Q: What does r2SCAN+rVV10 give for Sn2GeS6 (space group #148) (cell parameters taken from Sn2GeSe6)?
A: The calculated band gap is 1.34 eV.

Q: What does HSE06 give for TiCo2P2 (space group #139)?
A: The calculated band gap is 0.00 eV.

Q: What does RS-DDH give for carbon dioxide-III (space group #64)?
A: The calculated band gap is 11.63 eV.

Task: estimate the HSE06+D3 result for CAl4Cl6O (space group #160) (pressure: 1 GPa).
Answer: calculated band gap 3.33 eV

Task: estimate the HSE06 result for AgPS (space group #62) (pressure: 0.5 GPa).
Answer: calculated band gap 0.91 eV

Q: What does LDA give for TiNi5 (space group #65) (+0.75% biaxial strain parallel to (001))?
A: The calculated band gap is 0.00 eV.

Q: What does HSE06+D3 give for C3H5AuClN (space group #11)?
A: The calculated band gap is 4.87 eV.

Q: What does rSCAN give for Mg3In2Pb3 (space group Immm)?
A: The calculated band gap is 0.00 eV.

Q: What does HSE06 give for HfSnPt2Se8 (space group #10)?
A: The calculated band gap is 0.84 eV.

Q: What does PBEsol give for Nb3VO10 (space group #1) (+0.8% biaxial strain parallel to (001))?
A: The calculated band gap is 2.03 eV.

Task: estimate the rSCAN result for HfPdNiGa (space group F-43m) (on the lattice of TiPdNiGa).
Answer: calculated band gap 0.00 eV

Q: What does r2SCAN give for Mn7Fe2O6 (space group #12) (cell parameters taken from Mn7Ga2O6)?
A: The calculated band gap is 0.00 eV.

Task: estimate the GW (G₀W₀@PBEsol) result for strontium stannate (space group #74) (uniaxial strain ε = +1.2% along [010]).
Answer: calculated band gap 3.34 eV
In the lab, unstrained SrSnO3 (Pnma) shows a band gap of 3.93 eV.

Q: What does LDA give for Rb2VBr5 (space group #107) (uniaxial strain ε = -2.4% along [001])?
A: The calculated band gap is 0.00 eV.

Q: What does HSE06 give for Au2CuPd7Sn2 (space group Cm)?
A: The calculated band gap is 0.00 eV.

Task: estimate the BEEF-vdW result for SrHg2InBi (space group #12) (+2% biaxial strain parallel to (010)).
Answer: calculated band gap 0.00 eV

Q: What does HISS give for Ni3InSnS2 (space group #166) (-1.5% biaxial strain parallel to (0001))?
A: The calculated band gap is 0.00 eV.

Task: estimate the LDA result for MnMoAs2 (space group #31) (parallel spins).
Answer: calculated band gap 0.00 eV

Q: What does LDA (VWN) give for Ta2V3W (space group R-3m) (+2% biaxial strain in the (11-20) plane)?
A: The calculated band gap is 0.00 eV.

Q: What does r2SCAN give for ErIrSi3 (space group #107) (uniaxial strain ε = +1.6% along [001])?
A: The calculated band gap is 0.00 eV.

Q: What does BLYP give for Ag3In (space group #139) (uniaxial strain ε = -1.6% along [001])?
A: The calculated band gap is 0.00 eV.

Q: What does AM05 give for NiAs-type palladium antimonide?
A: The calculated band gap is 0.00 eV.
Experiment gives it a band gap of 0 eV (B8_1, a metal, no gap).

Task: estimate the LDA result for Ca3Mn2O7 (space group I4/mmm) (remark: not the ground state).
Answer: calculated band gap 0.00 eV
Measurements on Ca3Mn2O7 (Cmc21) find a band gap of 1.29 eV (polycrystal, 295 K, diffuse reflectance).

Task: estimate the PBE0@PBE result for KLaHf2O6 (space group Amm2) (started as Amm2).
Answer: calculated band gap 6.12 eV

Task: estimate the HSE06 result for cadmium hexafluorozirconate (space group #148).
Answer: calculated band gap 8.21 eV

Task: estimate the HSE12s result for CoAl8 (space group #139).
Answer: calculated band gap 0.00 eV

Q: What does BEEF-vdW give for Co5Cu3 (space group #166) (+0.75% biaxial strain parallel to (0001))?
A: The calculated band gap is 0.00 eV.

Q: What does r2SCAN+rVV10 give for La4Se3 (space group #166)?
A: The calculated band gap is 0.00 eV.

Task: estimate the PBEsol result for sodium titanium disulfide (space group #164) (pressure: 5 GPa).
Answer: calculated band gap 0.00 eV

Task: estimate the PBEsol result for Ga7N3As4 (space group #160).
Answer: calculated band gap 0.00 eV

Task: estimate the GW (G₀W₀@PBEsol) result for tellurium (space group #221) (pressure: 1.5 GPa).
Answer: calculated band gap 0.00 eV
Measurements on Te (hexagonal, P3121) at ambient pressure find a band gap of 0.33 eV.

Task: estimate the HSE06 result for HgTl2PbBr4 (space group #12) (-1.5% biaxial strain parallel to (100)).
Answer: calculated band gap 2.34 eV